Calculated properties

BaLaNiSbO6 (Cm) by PBEsol (remark: doubtful) => direction-averaged hole mass mh (harmonic mean) 1.715 m0
IrSc3O6 (R-3) by PBEsol => direction-averaged hole mass mh (harmonic mean) 2.317 m0
C7H5NO5 (P-1), (100) plane strained biaxially by +1.6%, remaining dimensions unchanged by r²SCAN+D3(BJ) => direction-averaged hole mass mh (harmonic mean) 3.222 m0
Lu2Pt2O7 (Fd-3m), -2.4% biaxial strain in the (111) plane by r2SCAN => direction-averaged hole mass mh (harmonic mean) 1.421 m0, median photon energy hν for optical transitions 6.001 eV, strain energy per atom 18.57 meV per atom, average in-plane stress (σxx + σyy)/2 (tensile > 0) -10.22 GPa
W2Mo2SeTe7 (P3m1), +2% uniaxial strain along [1-100] by LDA (remark: doubtful: the gap is so narrow that the bands may be inverted) => direction-averaged hole mass mh (harmonic mean) 1.339 m0
C7H4Cl2O (P21), +3% (001) biaxial strain by r²SCAN+D4 => direction-averaged hole mass mh (harmonic mean) 3.469 m0
C5H5NO3S (P21/c), under 2 GPa by r²SCAN+rVV10 (remark: doubtful) => direction-averaged hole mass mh (harmonic mean) 7.473 m0
Ga2TlAg3Te6 (I-4) by r2SCAN => direction-averaged hole mass mh (harmonic mean) 0.115 m0, GH 15.55 GPa, Young's modulus E in the Hill approximation 41.61 GPa, single-crystal elastic constant C11 56.51 GPa, single-crystal elastic constant C12 35.99 GPa
GaScY6N8 (P2/m), +3% (001) biaxial strain by PBEsol (remark: doubtful: the gap is so narrow that the bands may be inverted) => direction-averaged hole mass mh (harmonic mean) 0.364 m0
TiMgO3 (Cmcm) by EV93 => direction-averaged hole mass mh (harmonic mean) 0.815 m0
Cs3TcO4 (I-42m) by PBEsol+U (remark: doubtful) => direction-averaged hole mass mh (harmonic mean) 4.828 m0
C7H8O2Te (P-1) by LDA => direction-averaged hole mass mh (harmonic mean) 2.095 m0
Li2SiSeO6 (R3) by LDA => direction-averaged hole mass mh (harmonic mean) 2.672 m0
wurtzite CdTe (P63mc), +2.4% shear strain between [11-20] and [1-100] by r2SCAN => direction-averaged hole mass mh (harmonic mean) 0.252 m0, strain energy per atom 0.822 meV per atom, σ_shear 0.315 GPa; vs experiment: unstrained CdTe (F-43m): hole mass 0.72 m_e
BiGaAg2GeO6 (C2) by r2SCAN => direction-averaged hole mass mh (harmonic mean) 1.780 m0, median photon energy hν for optical transitions 6.459 eV
C6H8F4Hg2N2 (P-1) by r²SCAN+D3(BJ) (remark: doubtful) => direction-averaged hole mass mh (harmonic mean) 1.795 m0
FeBaSO6 (P312) by r2SCAN (remark: doubtful) => direction-averaged hole mass mh (harmonic mean) 2.958 m0
GaS (R-3m), -1% biaxial strain in the (10-10) plane by vdW-DF => direction-averaged hole mass mh (harmonic mean) 0.479 m0
ZrSnPtS6 (P-31c) by optB88-vdW => direction-averaged hole mass mh (harmonic mean) 1.384 m0
Al3InBN5 (Cm) by PBEsol (remark: doubtful) => direction-averaged hole mass mh (harmonic mean) 1.019 m0
Lu2SeO5 (Aem2) by r²SCAN+rVV10 => direction-averaged hole mass mh (harmonic mean) 1.932 m0
SnS2 (R-3m), under 4 GPa by r²SCAN+D3(BJ) => direction-averaged hole mass mh (harmonic mean) 0.606 m0
BiAsTe3 (P21/m) by optB88-vdW => direction-averaged hole mass mh (harmonic mean) 0.509 m0
3R-MoSe2 (R3m), uniaxial ε_[0001] = +2%, ε⊥ = 0 by rev-vdW-DF2 => direction-averaged hole mass mh (harmonic mean) 1.048 m0, strain energy per atom 0.794 meV per atom, tension-positive uniaxial stress 0.741 GPa; vs experiment: MoSe2 (P63/mmc): hole mass 0.6 m_e (monolayer, 80 K, micro-ARPES)
Mg2Sc2S3Te2 (P-3m1) by LDA (remark: doubtful) => direction-averaged hole mass mh (harmonic mean) 1.081 m0
SrHfO3 (Cmcm) by EV93 (remark: doubtful) => direction-averaged hole mass mh (harmonic mean) 1.887 m0
C7H6Bi2 (P21) by LDA => direction-averaged hole mass mh (harmonic mean) 0.830 m0
Hf2SnS2Se4 (P3m1), at 2 GPa by GLLB-SC => direction-averaged hole mass mh (harmonic mean) 0.312 m0
CF-type Al2CaO4, under 16 GPa by GLLB-SC => direction-averaged hole mass mh (harmonic mean) 1.607 m0
Na2H4InO4Cl (P4/nmm) by HSE06 (remark: doubtful) => direction-averaged hole mass mh (harmonic mean) 1.899 m0
Zn5Se4Te (P3m1) by r2SCAN => direction-averaged hole mass mh (harmonic mean) 0.333 m0
BaSr2AsPO8 (R3m) by r2SCAN (remark: doubtful) => direction-averaged hole mass mh (harmonic mean) 2.543 m0